First-principles data

PET-OMAD-S (machine-learned potential) predicts that KNa2Au3SbAs in No. 160 has a shear modulus (Hill average) of 12.64 GPa, a Young's modulus (Hill average) of 33.38 GPa, a highest zone-centre vibration of the computed cell of 221.4 cm⁻¹, an energy of mixing from KNa2Au3As2 and KNa2Au3Sb2 in the R-3m structure of 3.281 meV/atom, a Poisson's ratio (Hill average) of 0.320 and a longitudinal speed of sound in a polycrystal of 2.547 km/s.

HSE gives K2AsF5 in No. 107 a calculated band gap of 6.56 eV.

r²SCAN gives Cu2TiSe3 in No. 12 a formation energy of -0.77 eV per atom.

PET-OMAD-S (machine-learned potential) predicts that In5P2As2Sb in Cm has a formation energy of -0.16 eV per atom.

HSE gives Zr2TiPd3Zn6 in Imm2 a formation energy of -0.51 eV per atom.

HSE gives Cu2HgSnS4 in No. 82 a calculated smallest direct gap of 0.620 eV. In experiments on Cu2HgSnS4 (I-42m), the band gap is 0.9 eV (powder, diffuse reflectance).

LMBJ gives NaAlS2 in P-3m1 an electron effective mass of 0.55 electron masses.

DFT-LDA predicts that CuPbSeTe in No. 31 has a formation energy of -0.17 eV per atom.

r²SCAN gives MgHgSn2P4 in No. 82 a hole mass (harmonic mean over directions) of 0.239 m_e.

DFT-LDA gives Fe3Al2Sn in No. 164 a formation energy of -0.27 eV per atom.

WC gives Pb2Sn2SSe3 in No. 25 (-1.5% uniaxial strain along [010]) a volume of 26.9 Å³ per atom.

GGA-PBEsol gives cadmium indium sulfide in No. 111 a lowest optical phonon at the zone centre (negative if imaginary) of 59.79 cm⁻¹, a mean electronic relative permittivity of 6.254 and a long-wavelength refractive index (mean over directions) of 2.501. Experiment gives CdIn2S4 (Fd-3m) an electronic permittivity of 6.5 and a refractive index of 2.55.

PET-OMAD-S (machine-learned potential) gives B4P2AsSb in No. 115 a bulk modulus of 138 GPa.

DFT-LDA predicts that Zr6GaZn in No. 187 has a density of states within about 0.2 eV of the Fermi level of 1.070 states/eV per atom.

DFT-LDA gives hexagonal lithium peroxide in No. 194 a volume of 7.6 Å³ per atom. As measured, it has a volume of 8.37 Å³/atom (diffraction).

PET-OMAD-S (machine-learned potential) predicts that Sn3Se4 in No. 12 has a formation energy of -0.38 eV per atom.

HSE gives Zn2AlGa3O8 in No. 166 (remark: doubtful: it includes the strain energy of another functional's geometry) an energy of mixing from ZnGa2O4 and ZnAl2O4 in the Fd-3m structure of 5.683 meV/atom.

PET-MAD-S 1.6 (machine-learned potential) predicts that Ag2ZnSnS3Se in No. 1 has a formation energy of -0.50 eV per atom.

r2SCAN+D3(BJ)-ATM gives lithium oxide in No. 62 (+2.4% biaxial strain in the (001) plane, other dimensions held) a static dielectric constant of 15.8. Measurements on unstrained Li2O (Fm-3m) find a static permittivity of 6 (at 7-15 GHz, before irradiation, microwave cavity perturbation).

r²SCAN predicts that InGa3P4 in No. 25 has a formation energy of -0.47 eV per atom.

GGA-PBEsol gives PdAg2F6 in No. 162 (remark: without LO-TO splitting) a highest zone-center phonon of 518 cm⁻¹.

GGA-PBEsol predicts that W2AlC in No. 194 (on the lattice of Ti2AlC) has a resistivity from phonons at 300 K (in the basal plane) of 30.35 μΩ cm, a resistivity from phonons at 300 K (along c) of 59.72 μΩ cm, an electron-phonon coupling constant λ of 0.895 and an electrons' mean free path at 300 K of 3.068 nm.

r²SCAN predicts that Na3Tl2Br5 in No. 12 has a mean distance from Na to its 5 nearest neighbours of 2.936 Å.

r2SCAN+D3(BJ) predicts that ZrTaSi in No. 139 has a density of states within about 0.2 eV of the Fermi level of 0.468 states/eV per atom.